Calculated properties

r²SCAN gives Cu2MoWO7 [P-1] a V/N of 12.2 Å³/atom.
PET-OMat-S (machine-learned potential) gives ZrNiAl [P-62m] a V/N of 16.0 Å³/atom.
MEAM (force field) gives MnNi4 [C2/m] a V/N of 11.2 Å³/atom.
HSE12s predicts that HfZr5GaBi2 [Amm2] has a V/N of 22.5 Å³/atom.
GGA-PBEsol predicts that SnPb4HgSe6 [C2] has a V/N of 27.2 Å³/atom.
PET-OMat-S (machine-learned potential) gives L21 MnCu2In a V/N of 14.8 Å³/atom. Experimentally, MnCu2In (Fm-3m) has a volume of 15.02 Å³/atom (diffraction).
HSE06+D3(BJ) gives Al5GaSe6 [Cm] a V/N of 23.8 Å³/atom.
PET-MAD-S 1.6+D3(BJ) (machine-learned potential) predicts that Mg2STe [R3m] has a V/N of 27.3 Å³/atom.
PET-MAD-S 1.6 (machine-learned potential) gives Ti4SbN2S [P-6m2] a V/N of 13.4 Å³/atom.
r²SCAN+SOC predicts that BaRh2Zn [R-3m] has a V/N of 23.5 Å³/atom.
SevenNet-0 (machine-learned potential) predicts that Zr3Ni4Bi2Sb2 [I-42m] has a V/N of 21.2 Å³/atom.
GGA-PBEsol gives Lu2Pt10AsP [I4/mmm] a V/N of 16.1 Å³/atom.
r²SCAN predicts that Fe4Te3SeS4 [Cm] has a V/N of 17.2 Å³/atom.
PET-OMat-S (machine-learned potential) predicts that Nb6IrAu [Pm-3] has a V/N of 17.7 Å³/atom.
SevenNet-l3i5 (machine-learned potential) predicts that K2Na2Ag2SbBi [Pm] has a V/N of 31.9 Å³/atom.
PET-OMat-S (machine-learned potential) gives La2YMn4Sn4 [Immm] (remark: not the ground state) a V/N of 23.5 Å³/atom.